LDA predicts that Ta1 Te8 W1 (#89) has an average DOS within approximately ±0.2 eV of the Fermi level of 0.387 states/eV per atom.

PBEsol gives lithium indate (#194) a ΔE (vs. P4/mmm phase) of -263.5 meV atom⁻¹.

PBE gives Ag1 Li1 O1 (#160) a calculated band gap of 0.00 eV.

PBE gives Ag1 Br4 K1 Pd1 (#47) a volume per atom of 31.4 Å^3/atom.

PET-OMat-S (machine-learned potential) gives L12 ScPt3 (#221) a volume per atom of 16.0 Å^3/atom. Measurements on ScPt3 (Pm-3m) find a volume of 15.45 Å³/atom (diffraction).

PBE+D3 predicts that As1 P1 Zn3 (#25) (remark: doubtful: it includes the strain energy of another functional's geometry) has an E_form of -0.10 eV per atom.

rev-vdW-DF2 gives Al1 B1 N3 Sc1 (#156) a hole effective mass (harmonic mean over directions) of 2.803 m₀.

PBE predicts that layered perovskite dipotassium manganese tetrafluoride has a largest on-site spin moment of 4.138 μB. Measurements on it find an ordered moment of 4.54 μB (K2NiF4 type, single crystal, for Mn, 4.2 K, neutron scattering).

PBEsol gives Al1 In1 O3 (#221) a length of lattice vector a of 3.677 Å, a density ρ of 6.339 g/cm³ and a mean nearest-neighbour distance of 1.991 Å.

MEAM (force field) predicts that C1 Si3 (#160) ((0001) plane strained biaxially by +1.2%) has an E_strained − E_unstrained of 3.272 meV atom⁻¹ and a mean biaxial stress (tension positive) of 2.815 GPa.

CHGNet 0.3.0+D3(BJ) (machine-learned potential) predicts that rhombohedral LaAlO3 (R-3c) (+3% biaxial strain in the (11-20) plane) has a volume per atom of 11.3 Å^3/atom. When unstrained LaAlO3 (R-3c) is measured, the volume is 10.85 Å³/atom (diffraction).

PBE predicts that Al2 Lu1 O6 Yb1 (#164) has a calculated band gap of 0.00 eV.

PBEsol predicts that NbC (P-6m2) has a Θ_D (elastic) of 550.8 K. Experimentally, NbC (Fm-3m) has a Debye temperature of 742 K (from elastic constants, per gram-atom of alloy).

LDA predicts that Mg1 S2 Sn1 (#123) has an average DOS within approximately ±0.2 eV of the Fermi level of 0.066 states/eV per atom.

HSE06@PBE predicts that a 2D sheet of ordered MoSe0.5S1.5 (ε_xx = +2.4%, other strain components zero, x ∥ shortest lattice vector) has a calculated minimum direct energy gap of 2.149 eV.

GW (G₀W₀@PBE) predicts that As2 Pb1 Se2 Te2 (#166) (remark: doubtful: the step to a band edge, which was taken from another method's bands, may not hold here) has a calculated minimum direct energy gap of 0.291 eV.

BLYP gives cesium monosilicide (#142) ((100) plane strained biaxially by +2.25%) a calculated band gap of 1.09 eV.

GW (G₀W₀@PBE) predicts that KNaO (F-43m) has a calculated minimum direct energy gap of 3.276 eV.

Stillinger-Weber (force field) gives wurtzite cadmium(II) telluride (#186) ((0001) plane strained biaxially by -0.8%) a lowest optical phonon frequency at Γ (imaginary shown as negative) of 47.66 cm-1.

LDA predicts that ordered MoS0.25Te1.75 (#6) (shear strain of +1.2% between the [100] and [001] directions) has a calculated band gap of 0.43 eV.

LDA predicts that aluminum monophosphide (#187) has an average DOS within approximately ±0.2 eV of the Fermi level of 0.315 states/eV per atom, an average band velocity magnitude at E_F of 11.48 10⁵ m/s and an energy relative to zinc blende of 420.0 meV atom⁻¹.

PBEsol predicts that K1 O6 Sc1 Ti2 (#38) has a calculated minimum direct energy gap of 3.106 eV.

MACE-MPA-0+D3(BJ) (machine-learned potential) predicts that Al1 Bi1 Sb2 (#115) (remark: doubtful: the cell is unstable against strain in DFT) has a c11 of 60.11 GPa, a c12 of 28.42 GPa, a c13 of 37.85 GPa, a c33 of 61.53 GPa and a c44 of -8.67 GPa.

PBE gives Ge1 Si1 Ti1 V1 (#25) an average DOS within approximately ±0.2 eV of the Fermi level of 0.597 states/eV per atom.